{"compound": "YSH", "space_group": "P63/mmc", "system": "(11-20) in-plane biaxial strain of +1%", "method": "r²SCAN", "remark": "without LO-TO splitting", "highest optical phonon frequency at Γ [cm-1]": 1195}
{"compound": "MgZnGeS4", "space_group": "I-4", "method": "r²SCAN", "calculated VBM–CBM gap [eV]": 2.90}
{"compound": "Ti3Sn", "space_group": "Pm-3m", "system": "+1.6% biaxial strain in the (001) plane", "method": "PBEsol", "DOS near EF (about ±0.2 eV) [states/eV per atom]": 1.432, "mean Fermi speed [10⁵ m/s]": 2.006, "strain-induced change in total energy [meV per atom]": 0.797, "average in-plane stress (tensile positive) [GPa]": 0.338}
{"compound": "In4Ga2As3Sb3", "space_group": "P3m1", "method": "PET-MAD-S 1.6 (machine-learned potential)", "volume [Å^3/atom]": 29.7}
{"compound": "AuAg4", "space_group": "Immm", "method": "PBEsol", "K0 [GPa]": 130}
{"compound": "LaCuAuGe2", "space_group": "F222", "method": "optB88-vdW", "calculated VBM–CBM gap [eV]": 0.00}
{"compound": "Zr5RuAl4", "space_group": "P4/mmm", "method": "r²SCAN", "ΔHf [eV atom⁻¹]": -0.48}
{"compound": "Zn3Se2O", "space_group": "Cmc21", "method": "LDA", "remark": "doubtful: it includes the strain energy of another functional's geometry", "ΔH_mix relative to ZnO (P63mc) and ZnSe (P63mc) [meV per atom]": 59.75}
{"compound": "TaNb3C2Sb2", "space_group": "P3m1", "method": "PET-OMat-S (machine-learned potential)", "remark": "without LO-TO splitting", "highest optical phonon frequency at Γ [cm-1]": 608}
{"compound": "LaMo2Si2C", "space_group": "P4/mmm", "system": "ε_[110] = +0.8%, uniaxial", "method": "r²SCAN", "volume [Å^3/atom]": 16.4}
{"compound": "Rb2NbSeBrCl4", "space_group": "I4mm", "method": "PBEsol+DMFT", "calculated VBM–CBM gap [eV]": 1.63}
{"compound": "RbKMgGeO4", "space_group": "I-4", "method": "r²SCAN", "ΔHf [eV atom⁻¹]": -2.18}
{"compound": "PbSiGe6", "space_group": "I-4", "system": "under biaxial strain of +3% in the (001) plane, other dimensions fixed", "method": "GFN1-xTB (tight binding)", "remark": "without LO-TO splitting", "highest optical phonon frequency at Γ [cm-1]": 236}
{"compound": "Pb4SeS2Te", "space_group": "Pmmm", "method": "optB88-vdW", "volume [Å^3/atom]": 31.1}
{"compound": "SrPb2SiCl2", "space_group": "Immm", "method": "rVV10", "remark": "without LO-TO splitting", "highest optical phonon frequency at Γ [cm-1]": 250}
{"compound": "FrLaS2", "space_group": "P63/mmc", "method": "PBEsol", "volume [Å^3/atom]": 32.2}
{"compound": "Tl2ZrCl4IBr", "space_group": "Cm", "system": "(001) in-plane biaxial strain of +1.5%", "method": "r²SCAN", "lowest zone-center optical phonon frequency (negative if imaginary) [cm-1]": 18.69, "mean high-frequency relative permittivity": 3.909, "isotropically averaged refractive index n(λ → ∞)": 1.977}
{"compound": "CuCdSn2Sb4", "space_group": "I-4", "method": "PET-OMat-S (machine-learned potential)", "ΔHf [eV atom⁻¹]": 0.04}
{"compound": "Sc3Cu2Zn", "space_group": "P4/mmm", "method": "PBEsol", "ΔHf [eV atom⁻¹]": -0.31}
{"compound": "CaNbOsGa", "space_group": "F-43m", "method": "HSE06", "ΔHf [eV atom⁻¹]": -0.08}
{"compound": "ZnLuNO", "space_group": "Pmma", "method": "PBEsol", "ΔHf [eV atom⁻¹]": -1.69}
{"compound": "wurtzite cadmium(II) sulfide", "space_group": "P63mc", "experimental value": "volume = 25.12 Å³/atom (diffraction)", "method": "PBEsol", "volume [Å^3/atom]": 24.6}
{"compound": "H3SBr", "space_group": "R3m", "system": "ε_[1-100] = -3%, uniaxial", "method": "PBEsol+D4", "lowest zone-center optical phonon frequency (negative if imaginary) [cm-1]": 124.4}
{"compound": "Ba2MgCdAu4Zn4", "space_group": "C2/m", "system": "cell parameters taken from Ba2MgInAu4Zn4", "method": "PET-OMat-S (machine-learned potential)", "remark": "without LO-TO splitting", "highest optical phonon frequency at Γ [cm-1]": 202}
{"compound": "kesterite-type copper nickel tin sulfide", "method": "LDA", "DOS near EF (about ±0.2 eV) [states/eV per atom]": 0.727, "spin polarization around the Fermi energy [%]": -23.33, "highest spin moment of any atom [Bohr magnetons]": 0.548}
{"compound": "SbSeCl", "space_group": "R3m", "method": "LDA", "calculated direct gap Eg,dir [eV]": 0.817}
{"compound": "Be5STe4", "space_group": "R3m", "system": "+1% biaxial strain in the (10-10) plane", "method": "SevenNet-l3i5 (machine-learned potential)", "volume [Å^3/atom]": 21.4}
{"compound": "ZnGa2Se2Te2", "space_group": "P1", "method": "r²SCAN+D3(BJ)-ATM", "me* [mₑ]": 0.16}
{"compound": "HfMo3N4", "space_group": "I4/mmm", "system": "cell parameters taken from HfTi3N4", "method": "r²SCAN+D3(BJ)", "DOS near EF (about ±0.2 eV) [states/eV per atom]": 0.592}
{"compound": "Ca3Zn3S5Se", "space_group": "P3m1", "method": "PET-OMAD-S (machine-learned potential)", "remark": "without LO-TO splitting", "highest optical phonon frequency at Γ [cm-1]": 374}
{"compound": "ZnC4H4Se3S", "space_group": "P1", "method": "PBEsol", "polycrystalline transverse sound velocity [km/s]": 1.743, "Debye characteristic temperature from elastic data [K]": 221.7}
{"compound": "Mn2Co3Al", "space_group": "Cmmm", "method": "r²SCAN", "lowest zone-center optical phonon frequency (negative if imaginary) [cm-1]": 154.0}